crystal; space group; system; observed; theory; remark; result
Hf5Sn3; P63/mcm; -; volume 21.79 Å³/atom (diffraction); B3LYP; -; volume per atom 22 Å3/atom
orthorhombic OsB2; Pmmn; -; bulk modulus 343 GPa (equation of state); BLYP; -; B0 278 GPa
CdCl2-type nickelous iodide; -; -; formation enthalpy -86 kJ/mol, or -0.297 eV/atom (hexagonal); r2SCAN; -; formation energy -0.3 eV/atom
Bi6Cu3S10I; Pnma; -; volume 23.98 Å³/atom (296 K, diffraction); vdW-DF2; it relaxed far from the starting structure; volume per atom 28 Å3/atom
tetragonal ScCu2; I4/mmm; -; -; PBE; -; "unit-cell parameter a 3.309 Å; cell parameter along the c axis 8.367 Å"
khatyrkite (copper dialuminide); -; -; volume 14.96 Å³/atom (diffraction); AM05; -; volume per atom 14 Å3/atom
ilmenite-type cobalt titanium trioxide; -; on the r2SCAN+U structure; band gap 2.28 eV; PBEsol+DMFT at 600 K, paramagnetic; -; calculated band-gap energy 2.9 eV
monoclinic K3GdF6; P21/c; -; -; optB86b-vdW; -; local spin moment on Gd 6.78 μ_B
spinel CuRh2S4; -; -; -; revPBE+D3; -; formation energy -0.5 eV/atom
barringerite (diiron phosphide); -; -; formation enthalpy -39 kcal/mol, or -0.564 eV/atom (298 K); BEEF-vdW; -; formation energy -0.4 eV/atom
cubic silicon diphosphate; Pa-3; -; -; vdW-DF2; -; formation energy -2.2 eV/atom
α-titanium; P63/mmc; -; shear modulus 42 GPa (293 K), Young's modulus 106 GPa (99.8-99.9% pure), Poisson's ratio 0.32 (polycrystal, 295 K), C11 160 GPa (α (hcp), single crystal, 298 K), C12 90 GPa (single crystal), C13 69 GPa (hcp alpha, single crystal, ultrasonic); LAK; -; "aggregate shear modulus 59.4 GPa; aggregate Young's modulus 153 GPa; isotropic Poisson ratio ν 0.283; elastic stiffness constant C11 194 GPa; elastic stiffness constant C12 90.1 GPa; elastic stiffness constant C13 68.7 GPa"
hP12-tungsten diboride; -; -; -; r2SCAN; -; "isotropic Poisson ratio ν 0.214; elastic stiffness constant C11 622 GPa; elastic stiffness constant C12 147 GPa; elastic stiffness constant C13 199 GPa; elastic stiffness constant C33 723 GPa; elastic stiffness constant C66 237 GPa"
cubic LaIn3; Pm-3m; -; a = 4.732 Å; r2SCAN; -; unit-cell parameter a 4.768 Å
MgCr2O4; Cmcm; -; bulk modulus 185.4 GPa (with its pressure derivative fixed at 4, by x-ray diffraction under pressure); HSEsol; -; B0 218 GPa
α-PdSn2; -; -; formation enthalpy -150 kJ/mol (at 300 K, by direct drop calorimetry); revPBE; -; formation energy -0.4 eV/atom
monoclinic InSb2S4Cl; C2/m; -; -; r2SCAN+D3; -; formation energy -0.6 eV/atom
HoVO4; I41/amd; -; volume 12.98 Å³/atom (diffraction); LDA; -; volume per atom 13 Å3/atom
cubic Cr23C6; Fm-3m; -; -; optB86b-vdW; -; magnetic moment per atom 0.0 μ_B/atom
triclinic BaPd(IO3)4; P1; -; -; PBEsol; -; "unit-cell parameter a 5.790 Å; lattice constant b 7.293 Å; cell parameter along the c axis 7.908 Å; α 105.24 degrees; angle β between lattice vectors a and c 93.60 degrees; γ 113.33 degrees"
orthorhombic Cs3Cu2I5; Pnma; -; volume 42.61 Å³/atom (diffraction); PBE; -; volume per atom 46 Å3/atom
L21 Ni2NbAl; -; -; -; HSEsol; -; formation energy -0.5 eV/atom
alpha-potassium lutetium double tungstate; -; -; -; HSE06, corrected for spin-orbit coupling; -; calculated minimum direct energy gap 5.15 eV
B1 baria; -; on the r2SCAN structure; smallest direct gap 3.98 eV (NaCl type, single crystal, 2 K, direct gap at X point); G0W0@r2SCAN; -; calculated minimum direct energy gap 3.84 eV